First-principles data

PBEsol predicts that the (001) surface of IrRh2 [I41/amd] (5.7 Å film) has a γ_surf of 3.1 J m⁻².

r2SCAN+rVV10 gives α-As₂Te₃ a lattice constant a of 14.67 Å, a b lattice parameter of 4.025 Å and a c lattice constant of 10.01 Å. Measurements on As2Te3 (C2/m) find a = 14.337, b = 4.015, c = 9.887 Å (powder diffraction, on the paper's own axes).

vdW-DF predicts that Cr substituting for Si in TiSi2 [P3212] (1 in 18) has an average DOS within approximately ±0.4 eV of the Fermi level of 0.519 states/eV per atom.

MACE-MPA-0 (machine-learned potential) gives a neutral vacancy on the In sublattice (V_In) (next to 4 P) in In₃GaP₂Sb₂ [#160] (32-atom supercell, referenced to the pure elements) a defect formation enthalpy ΔHf of 2.6 eV.

HSE06 gives a (1 1 0) slab of Pb₃SSeTe [#12] (t_film = 12.4 Å) a conduction band minimum below the vacuum level of 3.5 eV.

r2SCAN0 predicts that In substituting for Si (In_Si) (site 3 of 4) in 8H-SiC [#186] (x_In = 12.5%) (remark: doubtful: a missing or small moment may come from starting with too little spin, or none) has a calculated largest energy gap near the Fermi level of 0.602 eV, a M_tot per cell of 0.000 μB and a highest spin magnetic moment among all atomic sites of 0.000 μB. As measured, undoped SiC (8-layer polytype, P63mc) has a band gap of 2.8 eV (optical).

HSE06 predicts that a (1 0 0) slab of KTlS [#11] (t_film = 11.1 Å) has a calculated smallest valence-to-conduction band gap at the same k-point of 2.362 eV.

HSE06 predicts that a (1 0 0) slab of YAgS₂ [#5] (t_film = 16.6 Å) has a calculated smallest valence-to-conduction band gap at the same k-point of 2.569 eV.

WC gives Zn substituting for Al (Zn_Al) in Sr₃Al₂Ge₄ [#12] (1 out of 6) (remark: doubtful: it includes the strain energy of another functional's geometry) a substitution energy of 0.2 eV.

PBEsol predicts that VTa2NbC4 [R-3m] has an E_f of -0.6 eV/atom.

r2SCAN+rVV10 predicts that Pd substituting for Pt in BaPt2 [Fd-3m] (1 in 16) has a substitution energy of 0.2 eV.

PBEsol gives a neutral vacancy on the Ta sublattice (V_Ta) in TaAgS₂ [#194] (cell size N_atoms = 32) (remark: doubtful: the moment doesn't fit the electron count, so bands are partly filled on this k-mesh) a M_tot per cell of 0.536 μB and a highest spin magnetic moment among all atomic sites of 0.049 μB.

HSE06 gives Ti substituting for Sc in MgLaSc2Pd4 [R-3m] (1 in 8) an average DOS within approximately ±0.4 eV of the Fermi level of 0.550 states/eV per atom.

WC gives a neutral vacancy on the Nb sublattice (V_Nb) (site 2 of 5) in Nb₁₄MoRh [#123] (cell size N_atoms = 32) an average DOS within approximately ±0.4 eV of the Fermi level of 1.004 states/eV per atom.

PBEsol gives Pt substituting for Co (Pt_Co) (next to 4 Al, 4 Co and 4 Ta) in Ta₂Co₃Al₃ [#115] (1 out of 12) an average DOS within approximately ±0.4 eV of the Fermi level of 0.955 states/eV per atom, a spin polarisation near the Fermi level of -1.79 % and a highest spin magnetic moment among all atomic sites of 0.793 μB.

HISS+SOC predicts that the (001) surface of RbTlAu2I4 [I222] (13.0 Å film) has a calculated band gap Eg of 3.4 eV.

HSE06 gives Hg substituting for Ga (site 2 of 5) in Rh3Ga5 [P-1] (1 in 20) a substitution energy of 1.8 eV.

LDA predicts that a (1 0 1) slab of NiSi [#123] (t_film = 10.1 Å) (remark: doubtful: it includes the strain energy of another functional's geometry) has a γ_surf of 1.0 J m⁻².

r2SCAN predicts that Te substituting for Sb (Te_Sb) in Ga₆As₅Sb [#156] (1 out of 4) has a lattice constant a of 4.067 Å, a c lattice constant of 20.05 Å, an avg. dopant–NN distance (4 neighbors) of 2.697 Å and a volumetric strain based on volume per atom of 0.799 %.

HSE12s+SOC gives Ta₇Nb₇V₇C₁₂P₂ [#1] (middle pair) (remark: doubtful: it includes the strain energy of another functional's geometry) an energy change ΔE on forming the pair from isolated defects of 0.029 eV.

r2SCAN gives a (101̄1) slab of Ti₂Pd₂Sn [#166] (t_film = 7.4 Å) an E_vac − EF of 3.8 eV.

HSE06 gives MnAl [#123] an average DOS within approximately ±0.4 eV of the Fermi level of 0.366 states/eV per atom, a spin polarisation near the Fermi level of -45.29 % and a highest spin magnetic moment among all atomic sites of 3.912 μB. Experimentally, MnAl (τ, P4/mmm) has an ordered moment of 1.94 μB (for Mn).

PBEsol+SOC predicts that a (1 1 1) slab of L12 TmPt₃ (t_film = 4.7 Å) has a γ_surf of 1.6 J m⁻².

PBEsol gives Mg substituting for Zn (Mg_Zn) in Y₂ZnAl [#225] (1 out of 8) a substitution energy of 0.3 eV.